Formula	Space group	Case	Theory	Remark	Result	measured
CdTeMoO₆	-	sheet	r2SCAN+rVV10	-	ionization energy 8.34 eV	-
CdMnTe₂	R3m	-	HSE06	not the ground state	theoretical band gap E_g 1.49 eV	CdMnTe2 (alloy, F-43m): band gap 2.2 eV (293 K, optical absorption edge)
Hg₃S₂Se	C2	+1% equibiaxial strain in (001)	PBE+D3(BJ)	-	volume per atom 24.9 Å3/atom	-
ordered Zr₀.₃₇₅Hf₀.₆₂₅Si	Pmm2	under an applied pressure of 2 GPa	MACE-MPA-0 (machine-learned potential)	-	volume per atom 17.6 Å3/atom	-
ordered Cd₀.₂₅Zn₀.₇₅Te	R3m	-	PBE	-	theoretical minimum direct energy gap 0.743 eV	-
K3ZnH5	I4/mcm	+1.5% biaxial strain in the (001) plane, other dimensions held	HSE06@PBE	-	theoretical minimum direct energy gap 4.843 eV	-
PbMg₂S₂Se	P3m1	-	PET-MAD-S 1.6 (machine-learned potential)	-	volume per atom 27.7 Å3/atom	-
ordered Hf₀.₅Zr₀.₅CO₄	I4̄m2	under an applied pressure of 1.5 GPa	PW91	-	hole effective mass (harmonic mean over directions) 2.165 m0	-
ordered Cd₀.₅Zn₀.₅S₀.₂₅Te₀.₇₅	Cm	-	PET-OMAD-S (machine-learned potential)	-	modulus of rigidity (Hill average) 18.41 GPa; Hill-averaged Young's modulus 48.95 GPa	-
ordered In₀.₅Ga₀.₅Se	I222	+2% equibiaxial strain in (001)	HSE06@PBE	-	theoretical band gap E_g 0.65 eV	-
BaPbTi₂O₆	P4mm	-	PBE	-	theoretical minimum direct energy gap 2.120 eV	-
cubic WO₃	-	+1.5% biaxial strain in (001), no Poisson relaxation	HSE06@PBE	-	theoretical minimum direct energy gap 3.137 eV	unstrained WO3 (P21/c): smallest direct gap 3.5 eV (direct optical gap, photoelectrochemical)
CuScSn₂O₆	R3	using the CuAlSn₂O₆ cell parameters	LDA	-	theoretical minimum direct energy gap 0.194 eV	-
Ag₂NiSn	Pm	-	PW91	-	E_f 0.10 eV per atom	-
YAlN₂	R3̄m	-	r²SCAN	-	volume per atom 11.4 Å3/atom	-
L10 PtPd	-	-	vdW-DF-C09	-	volume per atom 14.8 Å3/atom	-
AlB5N6	R3	at 2 GPa	PBEsol	-	unit cell dimension a 4.583 angstrom; c lattice constant 12.95 angstrom; ρ_calc 3.492 g/cm³; average nearest-neighbor distance ⟨d_NN⟩ 1.587 angstrom; shortest B–X distance (X in the first shell) 1.538 angstrom; distance from B to its farthest first-shell neighbor 1.673 angstrom	-
AgCdNiF₆	P3̄1c	-	PBE+U	-	E_f -2.04 eV per atom	-
zinc-blende AgCl	-	ε_[110] = +3%, uniaxial	PBE	doubtful	mean high-frequency relative permittivity 3.765; directionally averaged long-wavelength refractive index 1.940	unstrained AgCl (Fm-3m): refractive index 2.01 (at 2000 nm); unstrained AgCl (phase not stated): electronic permittivity 3.97 (at 5 K or lower)
LaThRu₆B₄	P6/mmm	-2% equibiaxial strain in (101̄0)	LDA	-	D(E) averaged from about 0.4 eV below to about 0.4 eV above E_F 0.715 states/eV per atom	-
Fe₄Pt₃Pd	Cmmm	-0.5% equibiaxial strain in (010)	PET-OMat-S (machine-learned potential)	-	volume per atom 13.9 Å3/atom	-
Ni4SiGeO8	F-43m	-	PBE	-	electron effective mass 0.81 m0	-
Zn₃SSeTe	P3m1	-1.5% equibiaxial strain in (112̄0)	vdW-DF-cx	-	theoretical minimum direct energy gap 0.498 eV	-
NiHf₂	Fm3̄m	-	r²SCAN	-	theoretical band gap E_g 0.00 eV	NiHf2 (C16, I4/mcm): band gap 0 eV (a metal, no gap)
ordered PbGe₀.₅Si₀.₅	C222	-	r²SCAN	-	D(E) averaged from about 0.2 eV below to about 0.2 eV above E_F 0.461 states/eV per atom; Fermi velocity averaged over the Fermi surface 10.84 10⁵ m/s	-
ordered Sc₀.₅In₀.₅N	C2/m	-2.25% equibiaxial strain in (001)	r2SCANh	-	theoretical minimum direct energy gap 2.697 eV	-
AlPAs₂	P3̄m1	-	LDA	-	E_f -0.03 eV per atom	-
ordered In₀.₅Al₀.₅N	Cm	ε_[100] = -1.5%, uniaxial	LDA	-	electron effective mass 0.19 m0	-
Na₃InF₆	Fm3̄m	-	HSE06	-	theoretical band gap E_g 6.97 eV	-
Ca₂AuN	Fm3̄m	under an applied pressure of 2.5 GPa	PBE	doubtful: the gap is so narrow that the bands may be inverted	electron effective mass 0.15 m0	-
WAlN₂	P3m1	-	HSEsol	-	theoretical band gap E_g 0.00 eV	-
Cu₂O	Pn3̄m	+3% equibiaxial strain in (001)	rigid-ion Morse (force field)	without LO-TO splitting	highest Γ-point phonon frequency 734 cm^-1	unstrained Cu2O (Pn-3m): highest zone-centre phonon 79 meV (Γ4- (Γ15-) mode)